VO(AsO4) (C2, monoclinic) / r2SCAN+U / compression modulus: 40 GPa
IrTa3O9 (P6_3, hexagonal) / r2SCANh / high-frequency dielectric constant: 5.80 / minimum optical phonon frequency at q = 0: 58 cm⁻¹ / highest zone-centre vibrational frequency including the LO shift: 913 cm⁻¹
Sr3Zn3Sb4 (I-43d, cubic), temperature: 300, mass of: Sr, mass: 40.1 / Boltzmann equation in r2SCAN, with Sr's mass set to 40.1 / mean relative phonon linewidth at 300 K (BTE, r2SCAN, one element's mass changed): 2.51 %
ZnSc8Hf3Zr4N16 (R-3m, rhombohedral), (10-14) surface / r2SCAN meta-GGA / γ_surf: 1.49 J/m²
Cu2SiTe3 (Cc, monoclinic), temperature: 900, bands: hse06, carriers: electrons, doping: 19 / strained cells' stresses (r2SCAN) / longitudinal modulus used as AMSET input: 96 GPa
BaBe2As2 (P-3m1, trigonal) / r2SCAN meta-GGA / cell volume per atom: 20.7 Å^3/atom
Cm2Fe3Ge (R-3m, rhombohedral) / r2SCAN meta-GGA / cell volume per atom: 17.4 Å^3/atom
Na3CaSi8 (P-3m1) / r2SCAN meta-GGA / cell volume per atom: 21.7 Å^3/atom
CsBi3Ge2As6O24 (P-3), temperature: 300 / HSE06 hybrid DFT / κL,c (300 K, BTE, HSE06): 1.28 W/m-K
Tl2Pb2O3 (I2_13, cubic) / rev-vdW-DF2 / crystallographic density Dx: 8.41 g/cm^3 / energy relative to the most stable decomposition products: 76 meV per atom
Bi2Se3 (Fddd, orthorhombic) / r2SCAN+rVV10 / cell volume per atom: 30.7 Å^3/atom [expt.: Bi2Se3 (R-3m): volume 28.38 Å³/atom (diffraction)]
Pr3Yb3(BO3)5 (P6_3mc, hexagonal) / HSE06 hybrid DFT (remark: 4f levels left out) / calculated energy gap: 2.46 eV
Zr3GaB (Pm-3m) / r2SCAN meta-GGA / enthalpy of formation: -0.44 eV/atom
TlInS2-III, temperature: 600, bands: hse06, carriers: electrons, doping: 19 / perturbation theory (r2SCAN) / ε∞ (AMSET input): 8.8
RuTe2 (Pa-3, cubic), temperature: 600, doping: 21 / r2SCAN meta-GGA / ratio of the maximum n-type power factor along the best axis to the worst-axis power factor at the same carrier concentration and 600 K: 1.0 / Nv*K* (p = 10²¹ cm⁻³, T = 600 K): 2.8 / p-type PF_best/PF_worst at 600 K and the optimal doping for the best axis: 1.0
Be7B3 (Im-3m, cubic) / r2SCAN meta-GGA / crystallographic density Dx: 2.09 g/cm^3 / energy relative to the most stable decomposition products: 196 meV per atom / cohesive energy of the solid: 4.37 eV/atom / density of states at the Fermi energy: 0.14 per eV per atom